Simulation summary

SevenNet-0 (machine-learned potential) gives chalcopyrite copper gallium selenide [I-42d] (+1.6% equibiaxial strain in (001)) a volume of 23 Å³/atom. In experiments on unstrained CuGaSe2 (I-42d), the volume is 21.76 Å³/atom (293 K, diffraction).
LAK gives MgZn3S4 [Pmm2] a volume of 21 Å³/atom.
r²SCAN+rVV10 predicts that B3GaN4 [Imm2] (P = 3 GPa) has a volume of 10 Å³/atom.
MACE-MPA-0 (machine-learned potential) gives CSi2N4 [P21/m] a volume of 9 Å³/atom.
RPBE gives barium metasilicate [Amm2] (+1% equibiaxial strain in (001)) a volume of 14 Å³/atom.
PBE gives AlAsB2P2 [P3m1] a volume of 15 Å³/atom.
SevenNet-0 (machine-learned potential) predicts that anatase-type stannic oxide has a volume of 14 Å³/atom. Experimentally, SnO2 (P42/mnm) has a volume of 11.97 Å³/atom (diffraction).
PBEsol gives Rh6TaW [P4/mmm] a volume of 14 Å³/atom.
MACE-MPA-0 (machine-learned potential) gives Na3O8Ta [I-42m] (remark: doubtful: it relaxed to a cell whose proportions differ from the given one's by over 8%) a volume of 13 Å³/atom.
r2SCAN gives Cd5S4Se4Zn3 [Cm] a volume of 25 Å³/atom.
PBEsol gives δ-WN [P-6m2] a volume of 10 Å³/atom. In the lab, it shows a volume of 10.23 Å³/atom (diffraction).
rigid-ion Morse (force field) gives barium germanate [P6_3mc] (remark: doubtful) a volume of 15 Å³/atom.
PET-OMat-S (machine-learned potential) gives AuNi2Sn [P4/mmm] (+3.6% equibiaxial strain in (001)) a volume of 15 Å³/atom.
PET-OMAD-S (machine-learned potential) predicts that rutile hafnia has a volume of 12 Å³/atom. As measured, HfO2 (P21/c) has a volume of 11.53 Å³/atom (diffraction).
vdW-DF-cx gives BST50 [Pmm2] (uniaxial strain ∥ [100]: +0.75%) a volume of 12 Å³/atom.
PBE predicts that CCr3Ga2 [P4_132] has a volume of 12 Å³/atom.
vdW-DF-cx gives HgPbTe2 [R-3m] a volume of 31 Å³/atom.
PET-OMat-S (machine-learned potential) predicts that H2KNaS2 [Pm] (-1% equibiaxial strain in (001)) has a volume of 21 Å³/atom.
PBEsol predicts that GaLi2Mn3O8 [R-3m] has a volume of 10 Å³/atom.
PBEsol gives GaIn2N3 [Pm] (uniaxial strain ∥ [010]: +2.4%) a volume of 14 Å³/atom.
PW91 gives Sn2GeSi [P-4m2] a volume of 29 Å³/atom.
PBE gives LuO6ScY2 [P3m1] (-0.75% equibiaxial strain in (0001)) a volume of 13 Å³/atom.
LDA predicts that S5Se3Sn4 [Cm] (ordered, space group Cm, 33% unlike pairs) has a volume of 23 Å³/atom.
PBE+D3(BJ) gives Bi3SbTe6 [R3m] a volume of 33 Å³/atom.